DFT results

[DFT (r2SCAN)] rock salt LiCl in No. 225: atomic volume = 16.7 A^3/atom [measured: volume 17.00 Å³/atom (diffraction)]
[DFT (LDA)] Pb3Si3CGe5 in P3m1: atomic volume = 23.3 A^3/atom
[DFT-PBE] Pb2ZrTiO6 in Pmm2, -1.5% biaxial strain in the (001) plane: atomic volume = 14.6 A^3/atom
[PBE+D3(BJ)] orthorhombic HgCdSe2 in No. 31: atomic volume = 29.0 A^3/atom
[PET-OMat-S (machine-learned potential)] orthorhombic WTa2ZrC4 in No. 65: atomic volume = 11.4 A^3/atom
[DFT (r2SCAN)] anatase-type ZrO2, -1.5% [001] uniaxial strain: atomic volume = 14.3 A^3/atom [measured: unstrained ZrO2 (P21/c): volume 11.88 Å³/atom (diffraction)]
[GFN1-xTB (tight binding)] orthorhombic SnPb3Se4 in No. 65: atomic volume = 24.9 A^3/atom
[DFT-PBE] La2PbSnO6 in I4/m: atomic volume = 15.9 A^3/atom
[DFT-PBEsol] trigonal AlZr3HfScN2 in No. 156: atomic volume = 16.8 A^3/atom
[PET-MAD-S 1.6 (machine-learned potential)] rock salt SnS in No. 225: atomic volume = 24.7 A^3/atom [measured: volume 24.39 Å³/atom (diffraction)]
[DFT-PBE] tetragonal In8Cr4Pr in No. 139: atomic volume = 21.7 A^3/atom
[DFT-PBEsol] hcp Mg in No. 194, +1% (0001) biaxial strain: atomic volume = 22.8 A^3/atom [measured: unstrained Mg (P63/mmc): volume 23.24 Å³/atom (diffraction)]
[MACE-MPA-0 (machine-learned potential)] orthorhombic Ti3N2O3 in No. 63, P = 6 GPa: atomic volume = 11.3 A^3/atom
[DFT (r2SCAN)] SrCu2O2 in I41/amd, +2% biaxial strain in the (110) plane: atomic volume = 14.9 A^3/atom
[MACE-MPA-0+D3(BJ) (machine-learned potential)] gamma-InSe in R3m: atomic volume = 30.2 A^3/atom
[PET-OMat-S (machine-learned potential)] tetragonal Al2GaInN4 in No. 111: atomic volume = 12.1 A^3/atom
[SevenNet-0 (machine-learned potential)] ZnBi2TiO6 in P4mm: atomic volume = 14.1 A^3/atom
[MACE-MPA-0 (machine-learned potential)] orthorhombic Al2AsSb in No. 31: atomic volume = 26.3 A^3/atom
[DFT (LDA)] monoclinic AlBN2 in No. 12: atomic volume = 10.4 A^3/atom
[MACE-MPA-0 (machine-learned potential)] Ta4WC5 in R-3m: atomic volume = 11.0 A^3/atom
[DFT-PBE] rhombohedral ZnMg5O6 in No. 146: atomic volume = 12.2 A^3/atom
[rigid-ion Morse (force field)] Ruddlesden-Popper Sr2TiO4 in I4/mmm, -1.5% biaxial strain in the (100) plane: atomic volume = 13.6 A^3/atom [measured: unstrained Sr2TiO4 (I4/mmm): volume 13.58 Å³/atom (diffraction)]
[MACE-MPA-0 (machine-learned potential)] Ta2S5 in Cmmm: atomic volume = 24.8 A^3/atom
[PET-MAD-S 1.6 (machine-learned potential)] monoclinic Zn2Pb4SeTe5 in No. 6, -1.6% (010) biaxial strain: atomic volume = 32.9 A^3/atom
[DFT-PBE] SnCsIBr2 perovskite in No. 123, -2% [110] uniaxial strain: atomic volume = 43.7 A^3/atom
[PBE+D3(BJ)] trigonal NaSbTe2 in No. 156: atomic volume = 37.9 A^3/atom
[WC] orthorhombic WHfSiGe in No. 47: atomic volume = 16.2 A^3/atom
[DFT-PBEsol] MgZnGe2O6 in R3, +1.2% uniaxial strain along [11-20]: atomic volume = 9.9 A^3/atom
[DFT-PBE] monoclinic Cd7SSe2Te4 in No. 8, -0.8% (001) biaxial strain: atomic volume = 32.5 A^3/atom
[DFT-PBEsol] monoclinic Pb2GeSi5 in No. 8, -3% [010] uniaxial strain: atomic volume = 24.0 A^3/atom
[DFT-PBE] orthorhombic Re3VNb2Ge3 in No. 46: atomic volume = 15.6 A^3/atom
[rev-vdW-DF2] WPF in P-6m2: atomic volume = 15.0 A^3/atom